Calculations on Nb3Au [Pm-3n] (-2% uniaxial strain along [111]) with r2SCAN yield a volume of 17.6 Å³/atom. As measured, unstrained Nb3Au (Pm-3n) has a volume of 17.66 Å³/atom (diffraction). With EAM (force field), we obtain for NiAgCu2 [I-4m2] (+2.4% uniaxial deformation along [110]) a volume of 13.4 Å³/atom. Calculations on SrSnBr4 [P4/nmm] (at p = 3 GPa) with optB88-vdW yield a volume of 27.9 Å³/atom. Calculations on NbMoN2 [P3m1] with PBEsol yield a volume of 10.2 Å³/atom. With PET-OMAD-S+D3(BJ) (machine-learned potential), we obtain for Sn2S3Se [Pm] a volume of 21.7 Å³/atom. With r2SCAN, we obtain for Co4NiSi10 [R-3m] ((10-10) biaxial strain, ε = +1.6%) a volume of 12.8 Å³/atom. Calculations on rock-salt tantalum carbide [Fm-3m] with AM05 yield a volume of 10.9 Å³/atom. Experiment gives it a volume of 11.04 Å³/atom (diffraction). Calculations on delta3-molybdenum mononitride (-4.5% uniaxial deformation along [0001]) with PET-OMAD-S (machine-learned potential) yield a volume of 9.7 Å³/atom. In experiments on unstrained MoN (P63mc), the volume is 10.01 Å³/atom (diffraction).